Calculated properties

crystal & symmetry & method & result & measured \\
\hline
MnAlO$_{3}$(OH) & Pmn2$_{1}$ & r2SCAN+U & density 4.36 g/cm³; energy above competing phases 19 meV/atom & - \\
CoCrO$_{4}$ & I4$_{1}$md & r²SCAN & volume 8.9 Å³/atom & CoCrO4 (Cmcm): volume = 11.92 Å³/atom (diffraction) \\